Computed values

At the r2SCAN level, rhombohedral lanthanum orthoferrite (uniaxial [0001] strain of -3%) shows a calculated energy gap of 0.00 eV. According to LDA, SnPbGe3Si3 (Pm, no. 6) (+1.6% (001) biaxial strain) has an E_strained − E_unstrained of 5.834 meV per atom and a direction-averaged in-plane stress σip (positive for tension) of 2.383 GPa. According to HSE06, intermetallic ScPd4AlGa2 (P4/mmm, no. 123) has a calculated energy gap of 0.00 eV. At the rVV10 level, HfPt3S8 (hafnium platinum sulfide) (P-3m1, no. 164) shows a lowest q = 0 optical phonon frequency ν_opt (minus sign if imaginary) of 22.01 cm-1. At the PBEsol level, delafossite PdCoO2 (R-3m) (+0.8% biaxial strain in the (10-10) plane) shows a V/N of 10.2 Å3/atom. According to PBEsol, Ga2AlBN4 (P-42m, no. 111) (-0.75% (001) biaxial strain) has a calculated energy gap of 2.93 eV. According to r2SCAN+rVV10, ordered P2Se0.5S0.5 (P-1, no. 2) has a V/N of 23.1 Å3/atom. At the r2SCAN level, RbC (rubidium carbide) (P-62m, no. 189) shows a static dielectric constant ε0 of 8.0. In experiments on ScSi2 (P6/mmm), the volume is 15.02 Å³/atom (diffraction). According to r2SCAN+D3(BJ), ScSi2 (Cmcm) has a V/N of 16.4 Å3/atom. At the EAM (force field) level, intermetallic ZrCuAg (P4/nmm, no. 129) shows a V/N of 17.3 Å3/atom. At the PBEsol level, Sr5MgSeS5 (Cm) shows an E_f of -2.01 eV per atom. At the r2SCAN level, Rb2MgCl2Br2 (I4/mmm, no. 139) shows a static dielectric constant ε0 of 6.4. According to WC, Al3NPAs (Imm2) (+1% uniaxial strain along [010], other dimensions held) has a calculated energy gap of 0.40 eV. In the lab, unstrained BeO (wurtzite, P63mc) shows a band gap of 10.6 eV. At the HSE06 level, wurtzite beryllia (-0.75% (11-20) biaxial strain) shows a calculated min. direct gap of 9.636 eV. According to r2SCAN, intermetallic Mn4Pd3Cu (P4/mmm, no. 123) (remark: not the ground state) has a lowest q = 0 optical phonon frequency ν_opt (minus sign if imaginary) of 75.90 cm-1. According to PBEsol+D3, Al (Fm-3m) (-3.6% uniaxial strain along [111]) (remark: doubtful: the k-mesh, or the interpolation on it, may be too coarse) has an E_strained − E_unstrained of 10.50 meV per atom and an applied uniaxial stress (σ > 0 for tension) of -5.743 GPa. According to HSE06, In2AlGaS6 (indium aluminum gallium sulfide) (P1, no. 1) (remark: doubtful) has a directionally averaged hole effective mass (harmonic mean) of 0.636 m0. When ZnGa2Se4 (phase not stated) is measured, the density is 5.13 g/cm³ (pycnometry). According to PBEsol, defect stannite zinc selenogallate (I-42m, no. 121) has a volumetric mass density of 5.301 g/cm^3, an average nearest-neighbor distance of 2.431 Å, a length of lattice vector a of 5.422 Å, a lattice parameter c of 11.10 Å and a mean Ga-site bond distance (CN = 4) of 2.429 Å. According to EAM (force field), TiAg2 (P6/mmm) has a G_Hill of 31.44 GPa, an isotropic Young's modulus in the Voigt–Reuss–Hill (VRH) scheme of 86.51 GPa, an elastic stiffness constant C11 of 174.0 GPa, an elastic stiffness constant C12 of 101.1 GPa, an elastic stiffness constant C13 of 66.47 GPa and an elastic stiffness constant C33 of 230.5 GPa. At the AM05 level, La3SnO (lanthanum tin oxide) (Pm-3m, no. 221) shows a V/N of 24.9 Å3/atom. According to LDA, intermetallic Sc3Cu2Zn3 (P-62m, no. 189) (remark: doubtful: it includes the strain energy of another functional's geometry) has an E_f of -0.27 eV per atom. According to HSE06+D3, In2TeS4 (C2/m, no. 12) (-1.5% (001) biaxial strain) has a length of lattice vector a of 12.39 Å, a lattice parameter b of 3.827 Å, a lattice parameter c of 9.598 Å, a volumetric mass density of 4.280 g/cm^3, an average nearest-neighbor distance of 2.466 Å and a shortest bond length from S to its first coordination sphere of 2.394 Å. According to LDA, AgSc2AsSe2 (I-4m2, no. 119) has a V/N of 26.0 Å3/atom. At the PET-OMAD-S (machine-learned potential) level, gallium orthovanadate (Cmcm, no. 63) shows an elastic-constant Debye temperature TD of 527.4 K. At the LDA level, Sb4Al4NAs7 (R3m, no. 160) (remark: doubtful: it includes the strain energy of another functional's geometry) shows an E_f of -0.01 eV per atom. According to PBEsol, YTlTeS (C2/m) has an avg. distance from Te to its 6 NNs of 3.184 Å and an avg. distance from S to its 6 NNs of 3.010 Å. According to r2SCAN, BeInAlSe2S2 (C2, no. 5) has an E_f of -0.98 eV per atom. According to r2SCAN, SrBiAsO6 (P312) (-1.2% biaxial strain in the (0001) plane) (remark: without LO-TO splitting) has a highest-frequency Γ mode without LO–TO splitting of 670 cm-1. At the PBEsol level, TiCoSi (titanium cobalt silicide) (P4/nmm, no. 129) (P = 15 GPa) (remark: without LO-TO splitting) shows a highest-frequency Γ mode without LO–TO splitting of 477 cm-1. According to PBEsol, Li4CaSb2 (lithium calcium antimonide) (R-3m, no. 166) has a length of lattice vector a of 4.635 Å, a lattice parameter c of 23.98 Å, a volumetric mass density of 3.477 g/cm^3 and an average nearest-neighbor distance of 2.801 Å. According to PBEsol, intermetallic TiIrCuGa (F-43m, no. 216) (remark: without LO-TO splitting) has a highest-frequency Γ mode without LO–TO splitting of 246 cm-1. According to PBEsol, Al2Ni3As (R-3m) (remark: doubtful: the average over energy may be far from the value at the Fermi level itself, and can even change the other way) has a mean density of states in a window of roughly ±0.2 eV centred on EF of 0.437 states/eV per atom.